DFT results

formula, space group, system, method, ionization energy [eV], measured
PtPd3S4, No. 84, "(100)-oriented surface, terminated by a half layer of Pd over Pd and 2 S, from the bulk band edges", r2SCAN meta-GGA, 5.41, -
CrF5, No. 57, "(100)-oriented surface, terminated by F over 2 F, from the bulk band edges", HSE06 hybrid DFT, 10.93, -
GaPt2Ti2Sb, No. 122, "(101)-oriented surface, terminated by Pt over TiSb, Pt and TiGa, from the bulk band edges", HSE06 hybrid DFT, 4.80, -
Cu2Mg2Sr3As4, No. 164, "(10-12)-oriented surface, terminated by a half layer of Sr over Cu, from the bulk band edges", r2SCAN meta-GGA, 2.61, -
Ca2Se3O8, No. 2, "(001)-oriented surface, terminated by O over SeO, from the bulk band edges", HSE06 hybrid DFT, 7.25, -
ordered BaSe0.8S0.2, No. 71, "(105)-oriented surface, terminated by Ba5Se4S over Ba5Se4S, from the bulk band edges", HSE06 hybrid DFT, 4.90, -
trirutile-type Al2TeO6, -, "(110)-oriented surface, terminated by 3 O over Al4Te2O6, from the bulk band edges", r2SCAN meta-GGA, 8.44, -
AlCaSiO4F, No. 15, "(110)-oriented surface, terminated by SiO over O, from the bulk band edges", r2SCAN meta-GGA, 9.46, -
TaLaO4, No. 36, "(100)-oriented surface, terminated by TaLaO4 over TaLaO4, from the bulk band edges", HSE06 hybrid DFT, 6.82, -
Ba3P4, No. 43, "(110)-oriented surface, terminated by P over Ba, from the bulk band edges", r2SCAN+rVV10, 3.19, -
C6H7BrN2O3Pb, No. 14, "(100)-oriented surface, terminated by Br over H, from the bulk band edges", r2SCAN+rVV10, 6.41, -
Sr3Se2S, No. 71, "(010)-oriented surface, terminated by Sr3Se2S over Sr3Se2S, from the bulk band edges", HSE06 hybrid DFT, 5.05, -
Ta2Tl4S11, No. 2, "(001)-oriented surface, terminated by Tl over S, from the bulk band edges", r2SCAN+rVV10, 5.21, -
CuMg2InS4, I-42m, "(101) surface, ending in half a plane of Cu over S, from the bulk band edges", r2SCAN meta-GGA, 5.55, -
PdSrTeO6, No. 149, "(11-20)-oriented surface, terminated by a half layer of O over a half layer of O and O, from the bulk band edges", r2SCAN meta-GGA, 7.32, -
AlInMnSe4, No. 82, "(001)-oriented surface, terminated by a half layer of Al over 2 Se, from the bulk band edges", r2SCAN+rVV10, 7.02, -
SnTiS3, No. 62, "(100)-oriented surface, terminated by Sn over S, S, Ti and S, from the bulk band edges", r2SCAN+rVV10, 4.78, -
TiO2-II, Pbcn, "(110) surface, ending in O over Ti, from the bulk band edges", r2SCAN meta-GGA, 7.33, TiO2 (P42/mnm): ionisation energy 8 eV ((110) face)
C28H28Cu2I2N6S2, P-1, "(001) surface, ending in 2 H (out of CH2) over half a plane of H, N, C, C, C, S (out of HS) and CH, from the bulk band edges", r2SCAN+rVV10, 4.33, -
AgPdAuF6, P42nm, "(101) surface, ending in AuF over F, from the bulk band edges", HSE06 hybrid DFT, 7.39, -
Rb4B9S9, P-1, "(010) surface, ending in Rb3S over S, from the bulk band edges", r2SCAN meta-GGA, 4.79, -
C6H6Cl2FeN2S2, C2/c, "(201) surface, ending in H over H, C, C (out of CCl), Cl (out of CCl), H, S, N and FeC2, from the bulk band edges", r2SCAN+rVV10, 3.70, -
orthorhombic Sr2Si, -, "(101)-oriented surface, terminated by Sr over Si, from the bulk band edges", r2SCAN meta-GGA, 2.70, -
Sn2Sr5P6, No. 55, "(100)-oriented surface, terminated by a half layer of Sr over P, from the bulk band edges", r2SCAN+rVV10, 2.97, -